{"compound": "Rh2NpSi2", "space_group": "I4/mmm", "method": "r²SCAN", "density of electronic states g(E) within roughly 0.2 eV on either side of the Fermi level [states/eV per atom]": 0.559, "spin polarisation of the electronic states near the Fermi level [%]": 27.83, "largest single-site spin moment (m_max) [μ_B]": 3.731}
{"compound": "Pd5ReGe", "space_group": "P4/mmm", "system": "in the unit cell of RePd5Si", "method": "GGA-PBEsol", "density of electronic states g(E) within roughly 0.2 eV on either side of the Fermi level [states/eV per atom]": 1.139, "spin polarisation of the electronic states near the Fermi level [%]": 5.61, "largest single-site spin moment (m_max) [μ_B]": 0.681}
{"compound": "GaIr4Mn3", "space_group": "Pmmm", "system": "(001) biaxial strain, ε = -2.4%", "method": "LDA", "remark": "doubtful", "density of electronic states g(E) within roughly 0.2 eV on either side of the Fermi level [states/eV per atom]": 0.614, "spin polarisation of the electronic states near the Fermi level [%]": 4.52, "largest single-site spin moment (m_max) [μ_B]": 2.594}
{"compound": "ScGeSbSe4", "space_group": "R3m", "system": "+1.6% biaxial strain in the (0001) plane, other dimensions held", "method": "LDA", "density of electronic states g(E) within roughly 0.2 eV on either side of the Fermi level [states/eV per atom]": 0.067, "strain energy [meV atom⁻¹]": 4.430, "mean in-plane stress σ∥ (positive = tensile) [GPa]": 1.944}
{"compound": "NiCu3Te4", "space_group": "P-43m", "system": "in the unit cell of Cu3ZnTe4", "method": "HSE06", "density of electronic states g(E) within roughly 0.2 eV on either side of the Fermi level [states/eV per atom]": 0.477}
{"compound": "neptunium monophosphide", "space_group": "P63/mmc", "method": "r²SCAN", "remark": "doubtful: it relaxed to a cell whose proportions differ from the given one's by over 8%", "density of electronic states g(E) within roughly 0.2 eV on either side of the Fermi level [states/eV per atom]": 0.321, "average Fermi velocity [10⁵ m/s]": 1.487, "spin polarisation of the electronic states near the Fermi level [%]": 99.15, "largest single-site spin moment (m_max) [μ_B]": 3.899, "lab value": "NpP (Fm-3m): ordered moment 2.2 μB (for Np)"}
{"compound": "MnMoWV", "space_group": "P42/mmc", "method": "GGA-PBEsol", "density of electronic states g(E) within roughly 0.2 eV on either side of the Fermi level [states/eV per atom]": 0.490}
{"compound": "FeRu2Ti3", "space_group": "P4/mmm", "system": "at 12 gigapascals", "method": "SCAN+rVV10", "density of electronic states g(E) within roughly 0.2 eV on either side of the Fermi level [states/eV per atom]": 0.223}
{"compound": "AlFeGe", "space_group": "P4/nmm", "method": "HSE06", "density of electronic states g(E) within roughly 0.2 eV on either side of the Fermi level [states/eV per atom]": 0.303, "shear modulus (VRH average) [GPa]": 91.91, "Young's modulus E in the Hill approximation [GPa]": 228.9, "elastic stiffness c11 [GPa]": 294.8, "elastic stiffness c12 [GPa]": 56.07, "elastic stiffness c13 [GPa]": 82.31}
{"compound": "In4NAs3", "space_group": "P3m1", "system": "+2% [0001] uniaxial strain", "method": "LDA", "density of electronic states g(E) within roughly 0.2 eV on either side of the Fermi level [states/eV per atom]": 0.121}
{"compound": "Si5GeSn4", "space_group": "R3m", "system": "(10-10) biaxial strain, ε = +0.5%", "method": "GGA-PBEsol", "density of electronic states g(E) within roughly 0.2 eV on either side of the Fermi level [states/eV per atom]": 0.027, "strain energy [meV atom⁻¹]": 0.484, "mean in-plane stress σ∥ (positive = tensile) [GPa]": 0.654}
{"compound": "SnTaS2Se2", "space_group": "P-3m1", "method": "mBEEF", "density of electronic states g(E) within roughly 0.2 eV on either side of the Fermi level [states/eV per atom]": 0.373}
{"compound": "Ge3S4Te2", "space_group": "P3m1", "system": "(0001) biaxial strain, ε = +0.5%", "method": "r2SCAN+D3(BJ)", "density of electronic states g(E) within roughly 0.2 eV on either side of the Fermi level [states/eV per atom]": 0.482, "strain energy [meV atom⁻¹]": 0.525, "mean in-plane stress σ∥ (positive = tensile) [GPa]": 0.805}
{"compound": "Ag4SeO5", "space_group": "I4/m", "method": "r²SCAN", "density of electronic states g(E) within roughly 0.2 eV on either side of the Fermi level [states/eV per atom]": 0.416}
{"compound": "Ga5Co2Ba", "space_group": "Immm", "method": "GGA-PBEsol", "density of electronic states g(E) within roughly 0.2 eV on either side of the Fermi level [states/eV per atom]": 0.587}
{"compound": "NbSnPtTe6", "space_group": "R3", "system": "-2% biaxial strain in the (0001) plane", "method": "rVV10", "density of electronic states g(E) within roughly 0.2 eV on either side of the Fermi level [states/eV per atom]": 0.573, "strain energy [meV atom⁻¹]": 5.511, "mean in-plane stress σ∥ (positive = tensile) [GPa]": -1.382}
{"compound": "CTi2", "space_group": "P-3m1", "method": "r²SCAN", "density of electronic states g(E) within roughly 0.2 eV on either side of the Fermi level [states/eV per atom]": 0.709, "average Fermi velocity [10⁵ m/s]": 2.688, "shear modulus (VRH average) [GPa]": 57.73, "Young's modulus E in the Hill approximation [GPa]": 152.8, "elastic stiffness c11 [GPa]": 361.1, "elastic stiffness c12 [GPa]": 67.85}
{"compound": "GaAl2Pt3Zr3", "space_group": "Amm2", "method": "WC", "density of electronic states g(E) within roughly 0.2 eV on either side of the Fermi level [states/eV per atom]": 0.335}
{"compound": "1T-TaS2", "space_group": "P-3m1", "method": "r2SCAN+D3(BJ)", "density of electronic states g(E) within roughly 0.2 eV on either side of the Fermi level [states/eV per atom]": 0.504, "average Fermi velocity [10⁵ m/s]": 5.319}
{"compound": "Ni3Pt2B2", "space_group": "C2/m", "system": "at 4.5 gigapascals", "method": "LDA", "density of electronic states g(E) within roughly 0.2 eV on either side of the Fermi level [states/eV per atom]": 0.476}
{"compound": "GaCu2La", "space_group": "P63/mmc", "method": "GGA-PBEsol", "density of electronic states g(E) within roughly 0.2 eV on either side of the Fermi level [states/eV per atom]": 0.839}
{"compound": "Nb2SSe3", "space_group": "P3m1", "method": "r2SCAN+rVV10", "density of electronic states g(E) within roughly 0.2 eV on either side of the Fermi level [states/eV per atom]": 0.926}
{"compound": "Ca6Cd2N", "space_group": "Fm-3m", "method": "HSE06", "remark": "doubtful", "density of electronic states g(E) within roughly 0.2 eV on either side of the Fermi level [states/eV per atom]": 0.580}
{"compound": "WTi2Ge2", "space_group": "P4/mbm", "method": "r2SCAN+SOC", "density of electronic states g(E) within roughly 0.2 eV on either side of the Fermi level [states/eV per atom]": 0.323}